First-principles data

Calculations on W2Ni6SiGe3 [#107] with MACE-MPA-0 (machine-learned potential) (remark: without LO-TO splitting) yield a top zone-centre optical mode of 265 1/cm.

With PBEsol, we obtain for VTaMoIr [F-43m] (remark: without LO-TO splitting) a top zone-centre optical mode of 225 1/cm.

Calculations on Cs2CaCu2S4 [#12] with PET-OMAD-S (machine-learned potential) (remark: without LO-TO splitting) yield a top zone-centre optical mode of 286 1/cm.

With MACE-MPA-0 (machine-learned potential), we obtain for W4Fe [#87] (remark: without LO-TO splitting) a top zone-centre optical mode of 207 1/cm.

Calculations on LuNi2TaO6 [#146] with PBEsol (remark: without LO-TO splitting) yield a top zone-centre optical mode of 724 1/cm.

With r²SCAN, we obtain for RbInAs [C2/m] (remark: without LO-TO splitting) a top zone-centre optical mode of 186 1/cm.

With PET-OMat-S (machine-learned potential), we obtain for VFeCoRh [Pmmm] (remark: without LO-TO splitting) a top zone-centre optical mode of 257 1/cm.

With EAM (force field), we obtain for W2CoCuAl4 [#166] (remark: without LO-TO splitting) a top zone-centre optical mode of 252 1/cm.

With PET-OMat-S (machine-learned potential), we obtain for TiIr4Ge3 [#139] (remark: without LO-TO splitting) a top zone-centre optical mode of 244 1/cm.

With SevenNet-l3i5 (machine-learned potential), we obtain for Ta6Te [#15] (remark: without LO-TO splitting) a top zone-centre optical mode of 267 1/cm.

With PET-OMat-S (machine-learned potential), we obtain for TiNi4Pt5 [#123] (remark: without LO-TO splitting) a top zone-centre optical mode of 273 1/cm.

With SevenNet-0 (machine-learned potential), we obtain for CaV7O12 [#204] (remark: without LO-TO splitting) a top zone-centre optical mode of 597 1/cm.

With PBEsol, we obtain for Na2LiAg3C6 [#155] (remark: without LO-TO splitting) a top zone-centre optical mode of 1977 1/cm.

Calculations on CrRuIr2 [#123] with MACE-MPA-0 (machine-learned potential) (remark: without LO-TO splitting) yield a top zone-centre optical mode of 217 1/cm.

Calculations on NaCl-type YAs with MACE-MPA-0 (machine-learned potential) (remark: without LO-TO splitting) yield a top zone-centre optical mode of 165 1/cm.

With MACE-MPA-0 (machine-learned potential), we obtain for Ni4In2SnSb [#6] (remark: without LO-TO splitting) a top zone-centre optical mode of 206 1/cm.

With PET-MAD-S 1.6 (machine-learned potential), we obtain for Ba2OPo [P4/nmm] (remark: without LO-TO splitting) a top zone-centre optical mode of 366 1/cm.

Calculations on Nb5MoSi2 [#115] with PET-OMat-S (machine-learned potential) (remark: without LO-TO splitting) yield a top zone-centre optical mode of 273 1/cm.

Calculations on PbGe4S3Te2 [I4mm] with PBEsol (remark: without LO-TO splitting) yield a top zone-centre optical mode of 285 1/cm.

With PBEsol, we obtain for a free-standing 2D crystal of CdBr2 (εyy = +2%, other strain components zero, y in-plane and ⊥ shortest lattice vector) (remark: without LO-TO splitting) a top zone-centre optical mode of 176 1/cm.

With PET-OMAD-S (machine-learned potential), we obtain for BaNiS3 [#194] (remark: without LO-TO splitting) a top zone-centre optical mode of 339 1/cm.

With MEAM (force field), we obtain for Mn2Fe2Co3 [#8] (remark: without LO-TO splitting) a top zone-centre optical mode of 279 1/cm.

Calculations on Cs2UO2Cl4 [#12] ((001) plane strained biaxially by +0.75%) with r²SCAN (remark: without LO-TO splitting) yield a top zone-centre optical mode of 911 1/cm. In the lab, unstrained Cs2UO2Cl4 (C2/m) shows a highest zone-centre phonon of 922 cm⁻¹ (infrared spectroscopy).

Calculations on MgHg3Se2Te2 [#65] with MACE-MPA-0 (machine-learned potential) (remark: without LO-TO splitting) yield a top zone-centre optical mode of 224 1/cm.

With MACE-MPA-0+D3(BJ) (machine-learned potential), we obtain for Mg2CuGaSe4 [#82] (remark: without LO-TO splitting) a top zone-centre optical mode of 285 1/cm.

Calculations on Cu2CoAl4 [#123] with HSE06 (remark: without LO-TO splitting) yield a top zone-centre optical mode of 349 1/cm.

With PBEsol, we obtain for MoO3 [#191] (remark: without LO-TO splitting) a top zone-centre optical mode of 770 1/cm. In the lab, MoO3 (Pnma) shows a highest zone-centre phonon of 1004 cm⁻¹ (298 K, b_u Mo-O1 stretch, infrared spectroscopy).

Calculations on SrPbO3 [#140] with SevenNet-0 (machine-learned potential) (remark: without LO-TO splitting) yield a top zone-centre optical mode of 591 1/cm.

Calculations on K2TiPoO6 [#225] with PET-MAD-S 1.6 (machine-learned potential) (remark: without LO-TO splitting) yield a top zone-centre optical mode of 797 1/cm.

With HISS, we obtain for KPtH3 [P63/mmc] (remark: without LO-TO splitting) a top zone-centre optical mode of 1604 1/cm.

With PET-MAD-S 1.6 (machine-learned potential), we obtain for Cs3RbK2P2 [P3m1] (remark: without LO-TO splitting) a top zone-centre optical mode of 155 1/cm.

With HSE06+D3, we obtain for CO2 [#167] (P = 4 GPa) (remark: without LO-TO splitting) a top zone-centre optical mode of 2493 1/cm. Experiment gives CO2 (alpha-CO2 (cubic), Pa-3) a highest zone-centre phonon of 2344 cm⁻¹ (film, 65 K, infrared transmission spectroscopy).